DFT results

Calculations on ordered Zn0.5Cd0.5Se [P3m1, trigonal] (superlattice with 2/2 periodicity) with r²SCAN yield a mean lattice thermal conductivity at 300 K of 4.837 W/(m K), a lattice thermal conductivity across the c axis at 300 K of 5.200 W/(m K), a lattice thermal conductivity along the c axis at 300 K of 4.112 W/(m K) and a mean lattice thermal conductivity at 300 K with a single isotope of each element of 4.967 W/(m K).
With GGA-PBEsol, we obtain for LiGeP [R3m, rhombohedral] (remark: doubtful: two programs disagree under PBEsol) a mean lattice thermal conductivity at 300 K of 3.486 W/(m K), a lattice thermal conductivity across the c axis at 300 K of 4.281 W/(m K) and a mean lattice thermal conductivity at 300 K with a single isotope of each element of 3.544 W/(m K).
Calculations on BiO2 [C2/c, monoclinic] with r²SCAN (remark: doubtful: two programs disagree under PBEsol) yield a mean lattice thermal conductivity at 300 K of 4.939 W/(m K) and a mean lattice thermal conductivity at 300 K with a single isotope of each element of 4.941 W/(m K).
Calculations on hexagonal GaS (uniaxially strained by +2.25% along [0001]) with r²SCAN+D3(BJ) yield a mean lattice thermal conductivity at 300 K of 27.88 W/(m K), a lattice thermal conductivity across the c axis at 300 K of 41.30 W/(m K), a lattice thermal conductivity along the c axis at 300 K of 1.046 W/(m K) and a mean lattice thermal conductivity at 300 K with a single isotope of each element of 30.10 W/(m K). Experiment gives unstrained GaS (P63/mmc) a thermal conductivity of 10 W/(m K) (single crystal, in the basal plane, 295 K, steady-state heat flow).
With PET-OMAD-S (machine-learned potential), we obtain for stannite Cu2HgGeS4 [I-42m] a mean lattice thermal conductivity at 300 K of 1.662 W/(m K), a lattice thermal conductivity across the c axis at 300 K of 1.846 W/(m K), a lattice thermal conductivity along the c axis at 300 K of 1.293 W/(m K) and a mean lattice thermal conductivity at 300 K with a single isotope of each element of 1.674 W/(m K).
With GGA-PBEsol, we obtain for ordered Ge0.4375Sn0.5625 [P3m1, trigonal] (remark: doubtful; metallic, and in good metals electrons carry most of the heat; the lattice part leaves out scattering by electrons, so may be too high) a mean lattice thermal conductivity at 300 K of 10.84 W/(m K), a lattice thermal conductivity across the c axis at 300 K of 12.09 W/(m K) and a mean lattice thermal conductivity at 300 K with a single isotope of each element of 11.39 W/(m K).
With PET-OMat-S (machine-learned potential), we obtain for AlP [P42/mnm, tetragonal] a mean lattice thermal conductivity at 300 K of 40.12 W/(m K), a lattice thermal conductivity across the c axis at 300 K of 34.37 W/(m K), a lattice thermal conductivity along the c axis at 300 K of 51.60 W/(m K) and a mean lattice thermal conductivity at 300 K with a single isotope of each element of 40.12 W/(m K). As measured, AlP (cubic, F-43m) has a thermal conductivity of 92 W/(m K). As measured, AlP (zincblende, F-43m) has a thermal conductivity of 90 W/(m K) (298 K) and a thermal conductivity of 0.9 W/(cm K), or 90 W/(m K).
With PET-MAD-S 1.6 (machine-learned potential), we obtain for TaIrSi [F-43m, cubic] (biaxial ε∥ = -2.25%, (001) plane) a mean lattice thermal conductivity at 300 K of 53.13 W/(m K), a lattice thermal conductivity across the c axis at 300 K of 51.73 W/(m K), a lattice thermal conductivity along the c axis at 300 K of 55.94 W/(m K) and a mean lattice thermal conductivity at 300 K with a single isotope of each element of 53.77 W/(m K).
With r²SCAN, we obtain for Na2O [Pnma] a mean lattice thermal conductivity at 300 K of 1.999 W/(m K) and a mean lattice thermal conductivity at 300 K with a single isotope of each element of 2.000 W/(m K).
With PET-OMat-S (machine-learned potential), we obtain for Cu6TaVSe8 [P-4m2, tetragonal] a mean lattice thermal conductivity at 300 K of 4.660 W/(m K), a lattice thermal conductivity across the c axis at 300 K of 4.606 W/(m K), a lattice thermal conductivity along the c axis at 300 K of 4.768 W/(m K) and a mean lattice thermal conductivity at 300 K with a single isotope of each element of 4.699 W/(m K).
With PET-MAD-S 1.6 (machine-learned potential), we obtain for ordered Ga0.25Al0.75N [P-43m, cubic] (biaxial ε∥ = +0.75%, (001) plane) a mean lattice thermal conductivity at 300 K of 113.7 W/(m K), a lattice thermal conductivity across the c axis at 300 K of 114.7 W/(m K), a lattice thermal conductivity along the c axis at 300 K of 111.8 W/(m K) and a mean lattice thermal conductivity at 300 K with a single isotope of each element of 119.0 W/(m K).
Calculations on ordered Mg0.5Zn0.5O [I-42d, tetragonal] with PET-OMat-S (machine-learned potential) yield a mean lattice thermal conductivity at 300 K of 28.21 W/(m K), a lattice thermal conductivity across the c axis at 300 K of 27.62 W/(m K), a lattice thermal conductivity along the c axis at 300 K of 29.38 W/(m K) and a mean lattice thermal conductivity at 300 K with a single isotope of each element of 29.76 W/(m K).
With PET-OMAD-S+D3(BJ) (machine-learned potential), we obtain for C40 CrSi2 [P6222] (-2.4% uniaxial strain along [0001]) a mean lattice thermal conductivity at 300 K of 30.59 W/(m K), a lattice thermal conductivity across the c axis at 300 K of 27.80 W/(m K), a lattice thermal conductivity along the c axis at 300 K of 36.15 W/(m K) and a mean lattice thermal conductivity at 300 K with a single isotope of each element of 31.93 W/(m K). Measurements on unstrained CrSi2 (P6222) find a thermal conductivity of 6 W/(m K) (ceramic, 298 K, pressed and sintered), a thermal conductivity of 10.5 W/(m K) (single crystal, in the basal plane, 300 K, less the electrons' part) and a thermal conductivity of 14.5 W/(m K) (single crystal, along c, 300 K, less the electrons' part).
With r²SCAN, we obtain for ordered Mg0.75Zn0.25O [Pm-3m, cubic] (P = 15 GPa) a mean lattice thermal conductivity at 300 K of 48.90 W/(m K) and a mean lattice thermal conductivity at 300 K with a single isotope of each element of 52.69 W/(m K).
Calculations on B7AlN8 [P3m1, trigonal] with PET-OMat-S (machine-learned potential) yield a mean lattice thermal conductivity at 300 K of 221.7 W/(m K), a lattice thermal conductivity across the c axis at 300 K of 289.2 W/(m K), a lattice thermal conductivity along the c axis at 300 K of 86.81 W/(m K) and a mean lattice thermal conductivity at 300 K with a single isotope of each element of 288.5 W/(m K).
With PET-OMAD-S (machine-learned potential), we obtain for InAl2P3 [P3m1] (at 1 GPa) a mean lattice thermal conductivity at 300 K of 29.79 W/(m K), a lattice thermal conductivity across the c axis at 300 K of 35.58 W/(m K), a lattice thermal conductivity along the c axis at 300 K of 18.20 W/(m K) and a mean lattice thermal conductivity at 300 K with a single isotope of each element of 29.84 W/(m K).
Calculations on SnSi11 [P3m1, trigonal] with GGA-PBEsol (remark: doubtful: two programs disagree under PBEsol) yield a mean lattice thermal conductivity at 300 K of 33.39 W/(m K), a lattice thermal conductivity across the c axis at 300 K of 45.27 W/(m K), a lattice thermal conductivity along the c axis at 300 K of 9.629 W/(m K) and a mean lattice thermal conductivity at 300 K with a single isotope of each element of 35.25 W/(m K).
Calculations on antiperovskite Ca3NSb (P = 4.5 GPa) with PET-OMAD-S+D3(BJ) (machine-learned potential) yield a mean lattice thermal conductivity at 300 K of 8.657 W/(m K) and a mean lattice thermal conductivity at 300 K with a single isotope of each element of 8.870 W/(m K).
With PET-OMAD-S (machine-learned potential), we obtain for MgZn2S3 [Imm2, orthorhombic] a mean lattice thermal conductivity at 300 K of 15.91 W/(m K) and a mean lattice thermal conductivity at 300 K with a single isotope of each element of 16.44 W/(m K).
Calculations on cubic SrCl2 with GGA-PBEsol yield a mean lattice thermal conductivity at 300 K of 2.842 W/(m K) and a mean lattice thermal conductivity at 300 K with a single isotope of each element of 2.865 W/(m K). As measured, it has a thermal conductivity of 2.11 W/(m K) (ceramic, 300 K, hot-pressed, impure, corrected for 3 vol% TiO2 opacifier).
Calculations on scheelite-type LuVO4 with PET-OMAD-S (machine-learned potential) yield a mean lattice thermal conductivity at 300 K of 1.829 W/(m K), a lattice thermal conductivity across the c axis at 300 K of 2.006 W/(m K), a lattice thermal conductivity along the c axis at 300 K of 1.476 W/(m K) and a mean lattice thermal conductivity at 300 K with a single isotope of each element of 1.830 W/(m K). Experiment gives LuVO4 (I41/amd) a thermal conductivity of 8 W/(m K) (single crystal, along c, undoped, approximate literature average). Experiment gives LuVO4 (zircon type, I41/amd) a thermal conductivity of 9.77 W/(m K) (along c) and a thermal conductivity of 7.96 W/(m K) (along a).
Calculations on ordered ZnSe0.5Te0.5 [P-4m2, tetragonal] with PET-OMAD-S (machine-learned potential) yield a mean lattice thermal conductivity at 300 K of 12.40 W/(m K), a lattice thermal conductivity across the c axis at 300 K of 12.64 W/(m K), a lattice thermal conductivity along the c axis at 300 K of 11.91 W/(m K) and a mean lattice thermal conductivity at 300 K with a single isotope of each element of 12.84 W/(m K).
With PET-OMat-S (machine-learned potential), we obtain for Ge [P21/m, monoclinic] a mean lattice thermal conductivity at 300 K of 16.48 W/(m K) and a mean lattice thermal conductivity at 300 K with a single isotope of each element of 17.58 W/(m K). As measured, Ge (diamond, Fd-3m) has a thermal conductivity of 0.6 W/(cm K) (300 K).
With r²SCAN, we obtain for CaHgF4 [P4/mmm, tetragonal] a mean lattice thermal conductivity at 300 K of 3.330 W/(m K), a lattice thermal conductivity across the c axis at 300 K of 3.506 W/(m K), a lattice thermal conductivity along the c axis at 300 K of 2.978 W/(m K) and a mean lattice thermal conductivity at 300 K with a single isotope of each element of 3.334 W/(m K).